First-principles data

Within GFN1-xTB (tight binding), GeSi₃ (space group R3m) (-0.75% biaxial strain in the (0001) plane) is found to have a volume of 22.3 Å³/atom.
InBSb2 (space group R3m) (at 4.5 GPa) was studied in r²SCAN, where its volume equals 24.5 Å³/atom.
Within r2SCAN+D3(BJ), Sn₅MgO₆ (space group P4mm) (at 8 GPa) is found to have a volume of 14.7 Å³/atom.
Within PBEsol, YZn₅ (space group P6/mmm) is found to have a volume of 16.2 Å³/atom. Measurements on it find a volume of 17.00 Å³/atom (diffraction).
tetragonal zircon BiVO4 (space group I41/amd) (at 6 GPa) was studied in PET-OMAD-S (machine-learned potential), where its volume equals 13.6 Å³/atom. In the lab, BiVO4 (I41/amd) at ambient pressure shows a volume of 14.63 Å³/atom (diffraction).
Within MACE-MPA-0 (machine-learned potential), Li4CuAsF3 (space group P6/mmm) is found to have a volume of 14.0 Å³/atom.
Within PET-OMAD-S (machine-learned potential), PbCdTe₂ (space group R-3m) is found to have a volume of 30.0 Å³/atom.
Ru₅Co (space group P-6m2) was studied in PBEsol, where its volume equals 12.9 Å³/atom.